Computed values

| Compound | Symmetry | Theory | Atomic volume [Å³ per atom] | experiment |
|---|---|---|---|---|
| monoclinic Cs₂Mg₂Br₂ClI₃ | Pm | MACE-MPA-0 (machine-learned potential) | 38.8 | - |
| tungstenite (WS₂) | P6₃/mmc | rev-vdW-DF2 | 18.0 | volume = 17.68 Å³/atom (diffraction) |
| orthorhombic Sc₃InN₄ | Pmmm | DFT (PBEsol) | 11.6 | - |
| orthorhombic HgZnF₄ | Cmmm | PET-MAD-S 1.6 (machine-learned potential) | 14.0 | - |
| monoclinic Ga₃AlSb₄ | Cm | SevenNet-l3i5+D3(BJ) (machine-learned potential) | 28.1 | - |
| testibiopalladite (PdSbTe) | - | PET-OMat-S (machine-learned potential) | 24.4 | volume = 23.27 Å³/atom (diffraction) |
| C49 TiSi₂ | - | PET-OMAD-S (machine-learned potential) | 13.9 | TiSi2 (Fddd): volume = 14.14 Å³/atom (diffraction) |
| rock-salt LiCl | Fm-3m | revPBE+D3(BJ) | 15.7 | volume = 17.00 Å³/atom (diffraction) |